Calculated properties

[r2SCAN+rVV10] wurtzite InAs (P63mc): calculated energy band gap = 0.17 eV [observed: InAs (wurtzite, P63mc): band gap = 0.44 eV (nanostructure, 300 K, polarized photocurrent spectroscopy)]